Computed values

| Formula | Symmetry | System | measured | Functional | Remark | Highest phonon wavenumber at q = 0 (without LO–TO splitting) [cm⁻¹] |
|---|---|---|---|---|---|---|
| K2AcYSe4 | P2/m | - | - | r2SCAN | without LO-TO splitting | 182 |
| SrOBr | C2/m, No. 12 | pressure: 6 GPa | - | PET-MAD-S 1.6+D3(BJ) (machine-learned potential) | without LO-TO splitting | 871 |
| AgCr₂BiF₈ | I422, No. 97 | - | - | HSE06 | without LO-TO splitting | 485 |
| CsCd₄P₂As | P4/mmm, No. 123 | same cell size and shape as CsMg₄P₂As | - | SevenNet-0+D3(BJ) (machine-learned potential) | without LO-TO splitting | 260 |
| ordered Sc₀.₂₅In₀.₅Al₀.₂₅N | R3m, No. 160 | - | - | MACE-MPA-0 (machine-learned potential) | without LO-TO splitting | 633 |
| alpha-quartz silica | P3₂21, No. 154 | - | highest zone-centre phonon 1157 cm⁻¹ (1.5 K, infrared reflectivity fit) | PBEsol | without LO-TO splitting | 1140 |
| SrCr2C2 | I4/mmm | +1% biaxial strain in the (001) plane, other dimensions held | - | HSE06 | without LO-TO splitting | 572 |
| lanthanum oxybromide | P4/nmm, No. 129 | - | - | r2SCAN | without LO-TO splitting | 455 |
| Ti₂SiN | R3̄m, No. 166 | - | - | PBEsol | without LO-TO splitting | 627 |
| WIr₅Al₄ | P4/mmm, No. 123 | - | - | PBEsol | without LO-TO splitting | 444 |
| Pd₅Sn₇ | I4mm, No. 107 | -1.5% strain applied along the [100] axis | - | r2SCAN | without LO-TO splitting | 201 |
| Ni₂Ga₂Sn | P3̄m1, No. 164 | - | - | HSE03 | without LO-TO splitting | 257 |
| IrPtNi2Ge2 | P4mm | - | - | PET-OMat-S (machine-learned potential) | without LO-TO splitting | 282 |
| LaAuZnSb₂ | P3m1, No. 156 | - | - | r2SCAN | without LO-TO splitting | 176 |
| LaAgTe | P4/nmm, No. 129 | +0.75% strain applied along the [100] axis | - | r2SCAN | without LO-TO splitting | 138 |
| ordered Ga₀.₂Al₀.₈N | Imm2, No. 44 | -0.5% strain applied along the [100] axis | - | PBEsol | without LO-TO splitting | 778 |
| calcium disulfide | I4/mcm, No. 140 | - | - | LDA | without LO-TO splitting | 482 |
| eta-Ti₃N₂ | - | pressure: 4.5 GPa | - | r2SCAN | without LO-TO splitting | 561 |
| CsBi₂F₇ | Cmmm, No. 65 | - | - | SOGGA | without LO-TO splitting | 448 |
| K₂CdGeTe₄ | I4̄, No. 82 | - | - | LDA | without LO-TO splitting | 225 |
| V₆Pd₂CuAu | Amm2, No. 38 | -3% strain applied along the [001] axis | - | PBEsol | without LO-TO splitting | 318 |
| Al₂Te₅ | Cmc2₁, No. 36 | - | - | r²SCAN+D3(BJ) | without LO-TO splitting | 387 |
| KBa₂AgBr₆ | R3, No. 146 | - | - | r2SCAN | without LO-TO splitting | 142 |
| As₂Te₅ | Fdd2, No. 43 | - | - | PET-MAD-S 1.6 (machine-learned potential) | without LO-TO splitting | 213 |
| AgGaTe2 | I-42d | -1.5% biaxial strain in the (110) plane | - | PBEsol | without LO-TO splitting | 206 |
| AuGe₂SiP₄ | Fmm2, No. 42 | - | - | SevenNet-0 (machine-learned potential) | without LO-TO splitting | 369 |
| NiCuAl₂ | R3m, No. 160 | - | - | PET-OMat-S (machine-learned potential) | without LO-TO splitting | 339 |
| indium vanadate | F4̄3m, No. 216 | - | InVO4 (Cmcm): highest zone-centre phonon 918 cm⁻¹ (Raman) | HSE06 | without LO-TO splitting | 1030 |
| NiCu₂ | I4/mmm, No. 139 | -0.8% strain applied along the [110] axis | - | optPBE-vdW | without LO-TO splitting | 237 |
| Cd₂MgHg₂ZnS₆ | Cm, No. 8 | - | - | r2SCAN | without LO-TO splitting | 354 |
| LaPtSbO₆ | P312, No. 149 | -1.6% isotropic strain within the (0001) plane | - | r2SCAN | without LO-TO splitting | 687 |
| MoNi₂ | Immm, No. 71 | same cell size and shape as MoPt₂ | - | EAM (force field) | without LO-TO splitting | 147 |